Task: estimate the HSEsol result for YSc<sub>3</sub>InN<sub>5</sub> in R3m.
Answer: calculated electronic band gap 1.45 eV

Task: estimate the PBEsol result for In3Ga2As2Sb3 in Cm.
Answer: shortest As–neighbor distance in the first coordination shell 2.475 angstrom and maximum distance from As to its first-shell neighbors 2.648 angstrom

Q: What does LDA give for K2SnGeCl6 in Pm (+1.5% biaxial strain in the (100) plane, other dimensions held) (remark: doubtful)?
A: The direction-averaged hole mass m<sub>h</sub> (harmonic mean) is 0.987 m_e.

Q: What does PBEsol give for CoCu2Ni in Cmmm?
A: The DOS near E<sub>F</sub> (about ±0.2 eV) is 1.256 states/eV per atom, the mean Fermi velocity ⟨v<sub>F</sub>⟩ is 2.343 10⁵ m/s, the spin polarisation near the Fermi level is -66.66 % and the largest on-site spin moment is 1.643 Bohr magnetons.

Task: estimate the SevenNet-l3i5 (machine-learned potential) result for W<sub>2</sub>CuPt in Pmm2 (remark: without LO-TO splitting).
Answer: top zone-centre optical mode 221 cm^-1

Task: estimate the PBE result for L12 NiPt<sub>3</sub> (remark: doubtful).
Answer: net magnetization 0.33 Bohr magnetons per atom

Q: What does GW (G0W0@PBE) give for AlBN2 in P-6m2 (at 1.5 GPa)?
A: The calculated electronic band gap is 3.41 eV.

Task: estimate the PBE result for vanadium mononitride in Fm-3m (at the lattice parameters of NbN) (remark: doubtful).
Answer: net magnetization 0.74 Bohr magnetons per atom

Task: estimate the PBEsol result for HfTiVN<sub>3</sub> in I4mm (+0.5% equibiaxial strain in (001)).
Answer: calculated electronic band gap 0.00 eV

Q: What does PET-OMat-S (machine-learned potential) give for Ge<sub>5</sub>Si<sub>2</sub>C in P3m1 (-1% equibiaxial strain in (0001))?
A: The strain-induced change in total energy is 2.093 meV atom⁻¹ and the mean in-plane normal stress in the tension-positive convention is -1.706 GPa.

Q: What does PBE give for HfNb3O8 in Immm (remark: doubtful: it includes the strain energy of another functional's geometry)?
A: The ΔE<sub>f</sub> is -2.69 eV per atom.

Task: estimate the PET-OMAD-S+D3(BJ) (machine-learned potential) result for ordered Sn<sub>0.5</sub>Si<sub>0.5</sub>C in P3m1 (ordered, space group P3m1, 12% unlike pairs).
Answer: ΔE<sub>f</sub> 0.37 eV per atom

Q: What does MACE-MPA-0 (machine-learned potential) give for Sc<sub>6</sub>InN<sub>7</sub> in R-3m?
A: The V/N is 11.7 A^3/atom.

Task: estimate the PET-OMAD-S+D3(BJ) (machine-learned potential) result for ordered AlP<sub>0.5</sub>Sb<sub>0.5</sub> in P3m1 (uniaxial strain ∥ [11-20]: -1.5%).
Answer: lowest zone-centre optic mode frequency (negative when imaginary) 60.43 cm^-1

Q: What does MACE-MPA-0 (machine-learned potential) give for In2AlGaSe6 in P1?
A: The V/N is 28.9 A^3/atom.

Q: What does PBE+D3(BJ) give for Hf<sub>2</sub>ZrSe<sub>6</sub> in P-31m (at p = 6 GPa)?
A: The lowest zone-centre optic mode frequency (negative when imaginary) is 73.42 cm^-1.

Task: estimate the PBE+D3(BJ) result for cotunnite-type calcium hydride (-1.6% equibiaxial strain in (010)) (remark: doubtful: the result may have an error that comes from the set-up or the analysis).
Answer: electron effective mass m* 0.74 m_e

Q: What does AM05 give for rutile stannic oxide (-1% equibiaxial strain in (110))?
A: The strain-induced change in total energy is 4.362 meV atom⁻¹ and the mean in-plane normal stress in the tension-positive convention is -5.467 GPa.

Task: estimate the PBE result for K<sub>4</sub>SiCO<sub>6</sub> in C2 (at p = 8 GPa).
Answer: ρ 2.748 g cm⁻³, mean nearest-neighbour distance 1.822 angstrom and mean distance d<sub>avg</sub> of the 2 nearest atoms from the K site 2.595 angstrom

Q: What does PBE give for hcp iridium (+3% equibiaxial strain in (11-20))?
A: The V/N is 15.1 A^3/atom.
Experiment gives unstrained Ir (Fm-3m) a volume of 14.15 Å³/atom (diffraction).

Task: estimate the PBE result for ordered In<sub>0.25</sub>Ga<sub>0.75</sub>P in Pm.
Answer: mean distance d<sub>avg</sub> of the 4 nearest atoms from the P site 2.435 angstrom

Task: estimate the PBE result for ordered Ga<sub>0.75</sub>Al<sub>0.25</sub>P<sub>0.75</sub>As<sub>0.25</sub> in Cm (+2.4% equibiaxial strain in (001)).
Answer: maximum distance from Al to its first-shell neighbors 2.482 angstrom and ε<sub>zz</sub> (z normal to the (001) plane) -2.122 %

Q: What does AM05 give for AgTe3 in R3m?
A: The DOS near E<sub>F</sub> (about ±0.2 eV) is 0.572 states/eV per atom and the mean Fermi velocity ⟨v<sub>F</sub>⟩ is 6.398 10⁵ m/s.

Q: What does PBE give for CoPt<sub>3</sub>Ni<sub>2</sub>Si<sub>3</sub> in P3m1?
A: The spin polarisation near the Fermi level is -46.75 % and the largest on-site spin moment is 1.874 Bohr magnetons.